Q: What does SCAN give for AuAlS2 [C2/c] (+1.5% biaxial strain in the (001) plane, other dimensions held)?
A: The theoretical band gap is 1.04 eV.

Task: estimate the HSE03 result for Ba2Sb [I4/mmm] (-1.5% uniaxial strain along [110], other dimensions held).
Answer: theoretical band gap 0.00 eV

Q: What does AM05 give for Hf3N4 (trihafnium tetranitride) [R-3m]?
A: The theoretical band gap is 1.06 eV.
In experiments on Hf3N4 (I-43d), the band gap is 2.05 eV (soft X-ray absorption and emission spectroscopy).

Q: What does r2SCAN give for RbK2ReO4 [I-4]?
A: The theoretical band gap is 2.48 eV.

Q: What does r2SCAN give for BaFeRhP2 [I-4m2] (+1% uniaxial strain along [001])?
A: The theoretical band gap is 0.00 eV.

Task: estimate the HSE12s+SOC result for HfW2C2 [Immm].
Answer: theoretical band gap 0.00 eV

Q: What does r2SCAN give for Ba2CaH6 [Fm-3m]?
A: The theoretical band gap is 2.68 eV.

Q: What does PBEsol give for Pb2HfO4 [P42/mbc] (on the lattice of Sn2HfO4)?
A: The theoretical band gap is 2.05 eV.

Task: estimate the evGW0@PBEsol result for BeCd5S4Se2 [Cm].
Answer: theoretical band gap 2.05 eV

Task: estimate the HSE03 result for Hf2Zn2Sn [Cmmm].
Answer: theoretical band gap 0.00 eV

Task: estimate the DD-RSH-CAM result for RbNaTeBr6 [P312].
Answer: theoretical band gap 4.52 eV

Q: What does HSE06 give for SrPbSe2 [R-3m]?
A: The theoretical band gap is 2.14 eV.

Task: estimate the HSE06 result for coesite (silicon dioxide) (-1% biaxial strain in the (010) plane).
Answer: theoretical band gap 7.73 eV
Experiment gives unstrained SiO2 (amorphous) a band gap of 8.9 eV (approximate).

Task: estimate the HSE06 result for ZrSnTe [P4/nmm].
Answer: theoretical band gap 0.00 eV

Q: What does r²SCAN+rVV10 give for LaYO4 [P1] (+1.5% biaxial strain in the (010) plane)?
A: The theoretical band gap is 2.76 eV.

Task: estimate the LDA result for TiSn2O6 [P-31m] (on the lattice of ZrSn2O6).
Answer: theoretical band gap 2.04 eV

Q: What does HISS give for ordered Si0.2Ge0.8 [R3m]?
A: The theoretical band gap is 1.23 eV.
Experiment gives Si0.2Ge0.8 (diamond, random alloy, Fd-3m) a band gap of 0.85 eV (300 K).

Task: estimate the PBEsol result for Cu2Sn2AsBiSb2 [C2].
Answer: theoretical band gap 0.00 eV

Task: estimate the SOGGA result for ordered MgSnP1.5As0.5 [C2] (+2.25% biaxial strain in the (001) plane, other dimensions held).
Answer: theoretical band gap 0.88 eV

Q: What does PBEsol+DMFT give for Mg3Mn3Se4Te2 [P3m1] (+3% biaxial strain in the (0001) plane, other dimensions held) (remark: not the ground state)?
A: The theoretical band gap is 1.52 eV.

Task: estimate the HSE06 result for TiSi3C4 [P-4m2].
Answer: theoretical band gap 1.90 eV

Q: What does HSE06 give for Sr2Ir3Rh [R-3m]?
A: The theoretical band gap is 0.00 eV.

Q: What does HISS give for Ca3Pd6Sn2Pb [C2/m]?
A: The theoretical band gap is 0.00 eV.

Task: estimate the HSE06 result for Sr2Pt3Sn [R-3m].
Answer: theoretical band gap 0.00 eV

Task: estimate the HSE06 result for CsRbGeBr4 [I4mm].
Answer: theoretical band gap 1.71 eV

Q: What does optPBE-vdW give for Cs2TiBr5I [I4mm] (+1% biaxial strain in the (110) plane)?
A: The theoretical band gap is 1.05 eV.

Q: What does HISS give for Ca4Cl5F3 [Pm]?
A: The theoretical band gap is 7.21 eV.

Task: estimate the r²SCANh result for CsZnAs [P63/mmc].
Answer: theoretical band gap 1.24 eV

Q: What does LDA give for TeO3 [R-3c] (+1.6% uniaxial strain along [0001], other dimensions held)?
A: The theoretical band gap is 1.08 eV.
As measured, unstrained TeO3 (VF3-type rhombohedral (phase I, beta-TeO3), R-3c) has a band gap of 3.25 eV (powder).

Task: estimate the PBEsol result for ordered Cd0.8Zn0.2S0.8Te0.2 [I-4m2].
Answer: theoretical band gap 0.38 eV

Q: What does RS-DDH give for Ca2SnF8 [C2/m]?
A: The theoretical band gap is 9.96 eV.

Task: estimate the PBEsol+SOC result for V2PtS4Se2 [P3m1].
Answer: theoretical band gap 0.00 eV